Computed values

FeO2 (R3) was studied in r²SCAN, where its volume equals 9.9 Å^3/atom. Experiment gives FeO2 (P1) a volume of 14.21 Å³/atom (diffraction).
Within r2SCAN+rVV10, TeO2 (Fdd2) is found to have a net magnetization of 0.00 μB/atom.
OsRe2S4Cl2 (C2/m) was studied in PBE, where its E_form equals -0.60 eV atom⁻¹.
Mn6FeAlSi2 (I4/m) was studied in r²SCAN, where its energy gain of noncollinear order over the lowest collinear state equals 0.0 meV per magnetic atom, its noncollinear stabilization energy with the crystal structure held fixed equals 0.0 meV per magnetic atom, its noncoplanar stabilization energy relative to the most stable coplanar or collinear spin configuration equals 0.0 meV per magnetic atom, its E(trial's own order) − E(lowest order found, collinear or not) equals 0.0 meV per magnetic atom, its resultant moment per magnetic site with spin orientations relaxed equals 0.60 μB and its magnetisation with non-collinear order allowed equals 0.40 T.
Within HSEsol, KAu3S2 (P-3m1) is found to have a net magnetization of 0.00 μB/atom.
Within PBE, Cs2NaVO4 (P21/m) is found to have a volume of 20.3 Å^3/atom. Experimentally, Cs2NaVO4 (P21/m) has a volume of 20.14 Å³/atom (diffraction).
CrVS3 (R-3) was studied in r2SCAN+rVV10, where its ρ equals 3.93 g/cm^3, its E_hull (compound itself excluded from the hull) equals 22 meV/atom and its cohesive energy equals 4.71 eV atom⁻¹.
PdIF (Pca2_1) was studied in rev-vdW-DF2, where its net magnetization equals 0.00 μB/atom.
NaBi3O4I2 (Cmcm) was studied in PBE, where its E_form equals -1.19 eV atom⁻¹.
BaCO3 (Fm-3m) was studied in HSE06, where its calculated smallest direct gap equals 5.88 eV, its ρ equals 2.62 g/cm^3 and its E_hull (compound itself excluded from the hull) equals 195 meV/atom. Measurements on BaCO3 (witherite, Pnma) find a density of 4.291 g/cm³.
Within PBE, BaNi2Ru2B4 (P-4) is found to have a ρ of 7.43 g/cm^3, an E_hull (compound itself excluded from the hull) of 77 meV/atom, a cohesive energy of 5.78 eV atom⁻¹ and a density of states at the Fermi energy of 0.47 per eV per atom.
Within r²SCAN, Li4SrEuPb2 (R-3m) is found to have a bulk modulus K of 31 GPa.
Within PBE, Na2Ti3Cl8 (R3m) is found to have a ρ of 2.72 g/cm^3, an E_hull (compound itself excluded from the hull) of 51 meV/atom and a cohesive energy of 3.86 eV atom⁻¹.
PbSnO2 (Pmma) (start: r²SCAN) was studied in GW (G₀W₀@r2SCAN), where its calculated bandgap equals 1.31 eV.
Within HSE06, Al2TeO6 (R3) is found to have a calculated bandgap of 4.81 eV.
AgBiF4 (P4/mmm) was studied in HSE06, where its calculated smallest direct gap equals 3.91 eV.
Within PBEsol's bands and phonons, by Fröhlich's formula, SrMg2As2 (P-3m1) is found to have a dimensionless Fröhlich electron–phonon coupling for the carrier type with the stronger coupling of 0.7.
Within r²SCAN, K2NiO3 (C2/m) is found to have a highest magnetic moment on any atom of 1.93 μB, a saturation magnetization of 0.00 T and a ferromagnetic stabilization energy relative to the lowest competing magnetic order of -5 meV per magnetic atom.
InSiI5 (P1) was studied in r2SCAN+rVV10, where its net magnetization equals 0.00 μB/atom.
Within r²SCAN, Pb2MgF6 (I4/mmm) is found to have an E_form of -3.00 eV atom⁻¹.
Within r²SCAN, HfH (P6_3/mmc) is found to have a calculated bandgap of 0.00 eV.
2H epsilon-GaSe was studied in a fit to the RPA's screening (on r2SCAN's bands), where its screening wave vector equals 1.20 Å⁻¹.
Within r2SCANh, RbLuW2O8 (Pbcn) is found to have a calculated bandgap of 5.57 eV.
Within r2SCAN+rVV10, Ta5WTe2 (P4mm) is found to have a degree of current spin polarization (negative when minority-spin dominated) of 0.0 %.
CrTe2 (Pa-3) was studied in r²SCAN, where its E_form equals -0.31 eV atom⁻¹.
NaZnAlSb2 (I-4m2) was studied in HSEsol, where its net magnetization equals 0.00 μB/atom.
Within HSE06, Lu2YO3F3 (P-3m1) is found to have a calculated smallest direct gap of 6.72 eV.
Within HSEsol, CsAlTe2 (I-42d) is found to have an E_form of -0.91 eV atom⁻¹.
Within r2SCAN+rVV10, CsNb3O2N4 (Immm) is found to have a ρ of 5.20 g/cm^3, an E_hull (compound itself excluded from the hull) of 34 meV/atom and a cohesive energy of 6.24 eV atom⁻¹.
Na5Fe3O8 (Cmm2) was studied in r2SCAN+U, where its E_form equals -1.63 eV atom⁻¹.
Within r²SCAN, Y2Cu2O5 (Pna2_1) is found to have a net magnetization of 0.00 μB/atom.
Lu2Se3 (Pnma) was studied in HSE06, where its calculated smallest direct gap equals 1.18 eV.